Calculated properties

Compound; Space group; Case; Theory; Remark; Result; measured
MgAl₂O₄ spinel; -; -; MACE-MPA-0 (machine-learned potential); -; "G_H 99.16 GPa; Hill-averaged Young's modulus 252.6 GPa; c11 264.7 GPa; c12 146.6 GPa; c44 140.4 GPa"; shear modulus = 107.8 GPa (293 K, resonant sphere technique), Young's modulus = 272 GPa (294 K, impulse excitation of vibration), C11 = 282 GPa (single crystal), C12 = 154 GPa (spinel, 298 K), C44 = 154.8 GPa (spinel, single crystal, MHz ultrasonics)
CaCdSnH₂; P3m1, #156; -; DFT (PBEsol); -; formation energy -0.24 eV per atom; -
ordered Ga₀.₅Al₁.₅O₃; R3, #146; +1.5% biaxial strain in the (0001) plane, other dimensions held; DFT-LDA; -; calculated VBM–CBM gap 4.76 eV; Ga0.5Al1.5O3 (alloy, R-3c): band gap = 7.88 eV (film, XPS energy-loss onset)
MgZnO2; P3m1; +1.5% biaxial strain in the (0001) plane, other dimensions held; rigid-ion Morse (force field); -; "ΔE vs. the undeformed cell 5.042 meV per atom; average in-plane stress (σ_xx + σ_yy)/2 (tensile > 0) 4.399 GPa"; -
Mn₃Ni₉Ga₄; P4/mmm, #123; -; DFT (PBE); -; net magnetization 0.85 μB/atom; -
Pb3HfTi2O9; P4mm; -; PBEsol+U; -; calculated minimum direct energy gap 2.741 eV; -
AgCu₂Sn; Pmn2₁, #31; -1% biaxial strain in the (001) plane; DFT (PBEsol); -; "lattice constant a 4.393 Å; b lattice parameter 4.975 Å; unit-cell parameter c 5.582 Å; density ρ 9.628 g/cm³; average nearest-neighbor distance 2.699 Å; distance from copper to the closest atom in its first coordination shell 2.683 Å"; -
WMoS2Se2; -; sheet; GFN1-xTB (tight binding); without LO-TO splitting; highest phonon wavenumber at q = 0 (without LO–TO splitting) 404 1/cm; -
Ba₂ZrSnO₆; Fm3̄m, #225; -; PW91; -; formation energy -2.96 eV per atom; -
hexagonal LaCl3; P63/m; -; DFT (PBE); -; static k value 10.2; static permittivity = 9.56 (hexagonal, single crystal, along c, 82 K, IR reststrahlen reflection fit)
LaCuOSe; P4/nmm, #129; -0.5% biaxial strain in the (110) plane; PBEsol0; -; calculated VBM–CBM gap 3.34 eV; unstrained LaCuOSe (P4/nmm): band gap = 2.8 eV (direct)
L12 MnPt₃; Pm3̄m, #221; at 1.5 GPa; SevenNet-l3i5 (machine-learned potential); -; atomic volume 15.1 Å3/atom; MnPt3 (Pm-3m) at ambient pressure: volume = 14.80 Å³/atom (diffraction)
Ge3SiO8; Cc; -; HSE03; doubtful: it includes the strain energy of another functional's geometry; energy relative to the P2/m ordering -2.446 meV per atom; -
NaKO; F4̄3m, #216; -; r2SCAN+D3(BJ); doubtful: it includes the strain energy of another functional's geometry; formation energy -1.22 eV per atom; -
HfVSe₄; Cmmm, #65; +3% uniaxial strain along [100]; PET-OMat-S (machine-learned potential); -; atomic volume 24.2 Å3/atom; -
cubic BaTiO₃; Pm3̄m, #221; -1.5% biaxial strain in the (110) plane; DFT (PBE); -; "ΔE vs. the undeformed cell 6.667 meV per atom; average in-plane stress (σ_xx + σ_yy)/2 (tensile > 0) -5.639 GPa"; -
V6PN2; P-31m; +6.75% shear strain between [11-20] and [1-100]; DFT (PBEsol); -; "density of states N(E) averaged over approximately E_F ± 0.2 eV 0.749 states/eV per atom; ΔE vs. the undeformed cell 11.59 meV per atom; stress in shear 4.425 GPa"; -
ordered Sn₀.₅Ge₀.₅Sb₂Se₄; Cm, #8; -; DFT (PBE); -; calculated minimum direct energy gap 0.277 eV; -
cubic AlSb; -; -; DFT (PBE); -; "density ρ 4.081 g/cm³; average nearest-neighbor distance 2.699 Å; lattice constant a 6.232 Å; average distance from the Al site to its 4 nearest neighbors 2.699 Å"; density = 4.218 g/cm³ (sphalerite), a = 6.136 Å (zincblende, 298 K)
ordered Sn₀.₂₅Si₀.₇₅O₂; P4̄m2, #115; at 6 GPa; DFT (PBEsol); -; atomic volume 18.7 Å3/atom; -
Fe3PtNi4; P4/mmm; -; WC; -; calculated VBM–CBM gap 0.00 eV; -
TlI; -; sheet, +2% biaxial strain in its plane; SevenNet-0 (machine-learned potential); -; "ΔE vs. the undeformed cell 3.152 meV per atom; average in-plane stress (tensile positive) 0.383 N/m"; -
PbHgSeTe; R3m, #160; -; DFT (PBEsol); -; "density of states N(E) averaged over approximately E_F ± 0.2 eV 0.281 states/eV per atom; ⟨v_F⟩ 5.970 10⁵ m/s"; -
ZnC2Se2; Pc; -; DFT (PBEsol); -; "lattice constant a 5.231 Å; b lattice parameter 4.406 Å; unit-cell parameter c 6.841 Å; density ρ 5.454 g/cm³; average nearest-neighbor distance 1.814 Å; lattice parameter β (conventional cell) 107.2 degrees"; -